[r2SCAN meta-GGA] Ga₄LaTi₂, (100) thin film, approximately 14 Å thick, indexed in the ordered unit cell, with Al on the outermost Ga sites: work function = 4.26 eV
[HSE06 hybrid DFT] orthorhombic ordered Cd₀.₁₂₅Zn₀.₈₇₅Se₀.₂₅Te₀.₇₅ in Pmm2, neutral vacancy on the Te sublattice (site 3 of 4), 32-atom simulation cell: calculated widest gap near the Fermi level = 1.370 eV, calculated gap between filled and empty levels = 1.370 eV
[r2SCAN meta-GGA] La2Ir4Sn3Ge in P-4m2, neutral H interstitial, 30-atom cell: largest shift of a host atom = 0.175 Å
[r2SCAN meta-GGA] orthorhombic O₃SnSr (110) surface in Cmcm, d_slab = 12.2 Å: ionization energy = 5.04 eV; vs experiment: O3SnSr (Pnma): ionisation energy 7.923 eV (film, 11 nm, in situ UPS)
[HSE12] Sr2Ca2Bi2S in I4/mmm, (100) surface, 5.2 Å film: calculated band gap = 1.68 eV
[N12-SX] tetragonal ordered Sr₀.₈Ca₀.₂O (001) surface in I4/m, d_slab = 7.6 Å: ionization energy = 4.29 eV
[DFT (PBEsol)] rhombohedral AgF₆Rb₂Sc in R3̄: lattice constant a = 6.249 Å, lattice constant c = 14.96 Å, density = 4.312 g/cm³, mean distance to the nearest neighbour = 2.223 Å, mean distance from Rb to its 12 nearest neighbours = 3.113 Å
[B3PW91] monoclinic ordered GaTe₀.₅S₀.₅ in Cm: calculated band gap = 1.67 eV
[r2SCAN meta-GGA] orthorhombic Au₅InPd₆ (001) surface in Immm, d_slab = 12.5 Å: work function = 5.16 eV
[HSE06 hybrid DFT] triclinic Mg₆NO₁₄W₃ in P1, well-separated dopants (remark: doubtful: the reference from which the result counts may be unsound): interaction energy of the pair (negative for attraction) = 0.344 eV
[r2SCAN meta-GGA] Cr₂Mg₂O₇, (110) thin film, approximately 15 Å thick, indexed in the ordered unit cell, with Se on the outermost O sites: ionization energy = 5.59 eV
[r2SCAN+SOC] tetragonal CuRh₅Ti₄ in P4/mmm, neutral vacancy on the Cu sublattice, 40-atom simulation cell: density of states within about 0.4 eV of the Fermi level = 0.817 states/eV per atom